DFT results

trigonal Zr2HfSe6 (space group P-3m1) by SCAN (remark: doubtful) → N(E) within ~0.2 eV of E_F 0.185 states/eV per atom
hexagonal PtPdSi (space group P-62m) by PBE → N(E) within ~0.2 eV of E_F 0.181 states/eV per atom
D019 YAl3 (space group P63/mmc), -2.4% biaxial strain in the (0001) plane by LDA → N(E) within ~0.2 eV of E_F 0.447 states/eV per atom, mean in-plane stress σ_∥ (positive = tensile) -3.389 GPa
rhombohedral AlCo (space group R-3m), -2% biaxial strain in the (0001) plane by LDA (VWN) → N(E) within ~0.2 eV of E_F 0.970 states/eV per atom, ⟨v_F⟩ 3.470 10⁵ m/s, maximum site-projected spin moment 0.000 Bohr magnetons
hexagonal ReMoSe4 (space group P-6m2) by r2SCAN+rVV10 → N(E) within ~0.2 eV of E_F 0.392 states/eV per atom, spin polarisation in the vicinity of the Fermi level 60.20 %, maximum site-projected spin moment 0.812 Bohr magnetons
hexagonal V2CuAuSe4 (space group P-6m2), at 15 GPa by r²SCAN → N(E) within ~0.2 eV of E_F 0.370 states/eV per atom
orthorhombic Si4C3Ge (space group Amm2), +1% uniaxial strain along [001] by LDA → N(E) within ~0.2 eV of E_F 0.099 states/eV per atom
monoclinic AlMo4Mg (space group C2/m), -2.4% biaxial strain in the (001) plane by PBEsol → N(E) within ~0.2 eV of E_F 0.778 states/eV per atom, energy relative to the unstrained structure 14.91 meV/atom, mean in-plane stress σ_∥ (positive = tensile) -6.163 GPa
monoclinic MoWGeSi3 (space group Cm) by r²SCAN → N(E) within ~0.2 eV of E_F 0.076 states/eV per atom
monoclinic Au3Pd2Pt2Rh (space group P2/m), -3% biaxial strain in the (001) plane by TPSS (remark: doubtful) → N(E) within ~0.2 eV of E_F 1.200 states/eV per atom, maximum site-projected spin moment 0.137 Bohr magnetons
tetragonal Ir2GeSi2 (space group I4/mmm), +2.25% biaxial strain in the (001) plane by LDA → N(E) within ~0.2 eV of E_F 0.463 states/eV per atom, energy relative to the unstrained structure 15.61 meV/atom, mean in-plane stress σ_∥ (positive = tensile) 6.680 GPa
Ga3B2P3Sb2 (space group R3m), at 2 GPa by r²SCAN (remark: doubtful: the k-mesh, or the interpolation on it, may be too coarse) → N(E) within ~0.2 eV of E_F 0.102 states/eV per atom
hexagonal VSi2 by r²SCAN → N(E) within ~0.2 eV of E_F 0.542 states/eV per atom, polycrystalline shear modulus in the Voigt-Reuss-Hill approximation 162.8 GPa, Young's modulus (Voigt–Reuss–Hill average) 379.5 GPa, relative energy E_rel (reference: P6222 structure) 0.00 meV/atom, Poisson's ratio (Voigt–Reuss–Hill average) 0.165, polycrystalline longitudinal sound velocity 9.249 km s⁻¹; vs experimental value: shear modulus = 147.9 GPa (single crystal, Hill average of measured single-crystal elastic constants), Young's modulus = 331 GPa, Poisson's ratio = 0.167, longitudinal speed of sound = 8.76 km/s (by ultrasonic measurement)
L12 Pt3Sn (space group Pm-3m), at 8 GPa by PBE → N(E) within ~0.2 eV of E_F 0.292 states/eV per atom, ⟨v_F⟩ 3.114 10⁵ m/s, polarization-averaged intraband plasma energy 2.352 eV, direction-averaged ρλ 30.60 10⁻¹⁶ Ω m²
Sn3TaSe8, two-dimensional crystal, +3% biaxial strain in its plane by r²SCAN (remark: doubtful) → N(E) within ~0.2 eV of E_F 0.254 states/eV per atom
Ba2TiVS6 (space group P-3m1) by PBE (remark: doubtful) → N(E) within ~0.2 eV of E_F 0.309 states/eV per atom